Simulation summary

AgAuSc (space group I4mm), (110) surface plane, 12.4 Å film | r2SCAN+SOC | calculated band gap: 0.00 eV
CuAu₂ (space group I4/mmm), (001) surface plane, 5.7 Å film | HSE06 | calculated band gap: 0.00 eV
PdYAs (space group Pnma), (100) surface plane, 6.9 Å film | TASK | calculated band gap: 0.00 eV
Hf2SSe3 (space group Pmn21), sheet, 3 layers | HSE06+D3 | calculated band gap: 1.19 eV [lab value: bulk Hf2SSe3 (alloy, P-3m1): band gap 1.35 eV (300 K, optical absorption edge)]